Simulation summary

[r2SCAN+rVV10] C8H4Cu3IN8 (C2/m): volume per atom = 11.4 Å^3/atom [lab value: volume = 11.83 Å³/atom (100 K, diffraction)]
[r2SCAN+rVV10] C4H5IN4O2 (P-1, no. 2): volume per atom = 11.4 Å^3/atom [lab value: volume = 12.10 Å³/atom (150 K, diffraction)]
[DFT-r2SCAN] CoNiZn2 (P4/mmm, no. 123): volume per atom = 11.9 Å^3/atom
[r2SCAN+rVV10] SmErIn2Se4 (P2/m, no. 10): volume per atom = 28.2 Å^3/atom
[DFT-r2SCAN] TbYAg2Se4 (Cmm2, no. 35): volume per atom = 24.6 Å^3/atom
[DFT-r2SCAN] Y4SiPSe2 (P2/m, no. 10): volume per atom = 24.2 Å^3/atom
[DFT-r2SCAN] Ag7TaS6 (Cm, no. 8): volume per atom = 21.3 Å^3/atom [lab value: Ag7TaS6 (Pc): volume = 20.77 Å³/atom (diffraction)]
[r2SCAN+rVV10] C8H7BrO2 (P21, no. 4): volume per atom = 10.2 Å^3/atom [lab value: volume = 11.03 Å³/atom (298 K, diffraction)]
[DFT-r2SCAN] Co2RhIr9 (P4/mmm, no. 123): volume per atom = 13.7 Å^3/atom
[DFT-r2SCAN] Sc3Ag2Al (Cmmm): volume per atom = 19.8 Å^3/atom
[r2SCAN+rVV10] niobium(V) fluoride (Pmc21, no. 26): volume per atom = 16.3 Å^3/atom [lab value: NbF5 (C2/m): volume = 14.72 Å³/atom (diffraction)]
[DFT-r2SCAN] LaNi2Cu (R-3m): volume per atom = 17.5 Å^3/atom
[DFT-r2SCAN] Y4ZnGe3 (Pmm2, no. 25): volume per atom = 23.1 Å^3/atom
[DFT-r2SCAN] Sr5Ru2N6 (C2/c): volume per atom = 17.7 Å^3/atom
[r2SCAN+rVV10] CuHgSCl (Pbam, no. 55): volume per atom = 21.9 Å^3/atom [lab value: volume = 22.36 Å³/atom (diffraction)]
[r2SCAN+rVV10] Tl3PmSe3 (P21/m, no. 11): volume per atom = 32.5 Å^3/atom
[DFT-r2SCAN] Ru4Ga3Sn (P4/mmm): volume per atom = 14.2 Å^3/atom
[DFT-r2SCAN] Mo2Rh2Pt (C2/c, no. 15): volume per atom = 14.6 Å^3/atom
[DFT-r2SCAN] CaAg5In2 (Immm, no. 71): volume per atom = 21.7 Å^3/atom
[DFT-r2SCAN] Sr8RhSi2O14 (C2, no. 5): volume per atom = 14.5 Å^3/atom
[DFT-r2SCAN] Zr6MoRu5 (Cmmm, no. 65): volume per atom = 17.5 Å^3/atom
[DFT-r2SCAN] HfNb3Ga2C2 (P3m1, no. 156): volume per atom = 14.8 Å^3/atom
[DFT-r2SCAN] akdalaite (Al5O7(OH)): volume per atom = 8.4 Å^3/atom
[DFT-r2SCAN] Sc5Sn3 (P63/mcm, no. 193): volume per atom = 23.4 Å^3/atom [lab value: volume = 22.85 Å³/atom (diffraction)]